Computed values

compound  space group  case  experiment  theory  result
Cu₃(TeO₃)₂F₂  C2/m, no. 12  -  -  r²SCAN+D4  largest atomic moment 0.71 μB; magnetisation 0.07 T; lead of parallel spins over the best other order -7 meV per magnetic atom
Sr₂CrRuO₆  I4/m, no. 87  -  -  r²SCAN+U  formation energy -2.5 eV/atom
BeAl₂C₂  P3̄m1, no. 164  -  -  r²SCAN  formation energy 0.2 eV/atom
Pb₇Te₂Cl₁₀  Pm, no. 6  -  -  PBE  density 5.65 g/cm³; energy above competing phases 55 meV/atom; cohesive energy 3.07 eV/atom
NaNiVO5  P-1  -  -  r²SCAN  density 3.95 g/cm³; energy above competing phases 110 meV/atom; cohesive energy 4.87 eV/atom
V2O3(OH)2  C2/m  -  -  r²SCAN+rVV10  net magnetic moment 0.2 μB/atom
Co₂SbAs₅  C2/m, no. 12  -  -  PBE  energy above competing phases 35 meV/atom
Zn(OH)₂  Pna2₁, no. 33  -  Zn(OH)2 (P212121): formation enthalpy -642 kJ/mol (298 K)  r²SCAN+rVV10  formation energy -1.3 eV/atom
Si₂I₃Br₂  P1̄, no. 2  -  -  r²SCAN+D4  volume 39 Å³/atom
Cd₂MnO₄  I4₁/amd, no. 141  -  -  r²SCAN+U  formation energy -1.3 eV/atom
LuMg₃  P6₃/mmc, no. 194  -  -  r²SCAN  net magnetic moment 0.0 μB/atom
TiVFeSb  F4̄3m, no. 216  -  -  r²SCAN  volume 15 Å³/atom
α-BaZn2As2  Pnma  -  BaZn2As2 (tetragonal ThCr2Si2-type (beta), I4/mmm): band gap 0.23 eV (ceramic, four-probe dc conductivity)  r²SCAN  calculated band gap 0.5 eV
Rh₃CuGa₂  P3̄m1, no. 164  -  -  PBEsol  net magnetic moment 0.0 μB/atom
Ta₄Co₃  I4̄3d, no. 220  -  -  PBE  density 13.88 g/cm³; energy above competing phases 363 meV/atom; cohesive energy 6.70 eV/atom; states at Fermi level 1.44 per eV per atom
LiZrAsS  R3m  -  -  HSE06  volume 19 Å³/atom
LaAuAs₂  Pnma, no. 62  -  -  r²SCAN  volume 23 Å³/atom
Y2AlSi2  Immm  -  -  r²SCAN  spin polarisation of the current, negative for the minority spin 0.0 %
Ag₂RuO₄  Fd3̄m, no. 227  double counting: following, kelvin: 600  -  PBEsol+DMFT at 600 K  magnetic ions' share of the states at the poorer edge of that gap 0.0 %
PtHfTe  P4/nmm, no. 129  -  -  r²SCAN  volume 21 Å³/atom
CsCu₂Sb  I4₁/amd, no. 141  -  -  HSEsol  calculated band gap 1.6 eV
FeOsO4  Pnc2  -  -  r²SCAN+U  largest atomic moment 3.84 μB; magnetisation 0.00 T; lead of parallel spins over the best other order -89.8 meV per magnetic atom
BaCo₂O₄  P2₁/m, no. 11  -  -  r²SCAN+U  density 6.14 g/cm³
NiMnO₂  R3̄m, no. 166  -  -  r²SCAN  net magnetic moment 0.0 μB/atom